First-principles data

Calculations on GeWO5 (space group I4mm) (on the lattice of SnWO5) with r2SCAN yield a calculated smallest direct gap of 1.161 eV.
Calculations on ordered In0.25Ga0.75N (space group P3m1) (under uniaxial strain of -3% in the [0001] direction) with HSE06@PBE yield a calculated smallest direct gap of 2.068 eV. When In0.25Ga0.75N (alloy, wurtzite, P63mc) is measured, the band gap is 2.71 eV (film, spectroscopic ellipsometry).
Calculations on inverse spinel CdIn2O4 (space group Imma) with PW91 (remark: doubtful: the gap is so narrow that the bands may be crossed or inverted) yield a calculated smallest direct gap of 0.108 eV.
Calculations on ordered SrZr0.5Ti0.5O3 (space group I4/m) with r2SCAN yield a calculated smallest direct gap of 3.195 eV.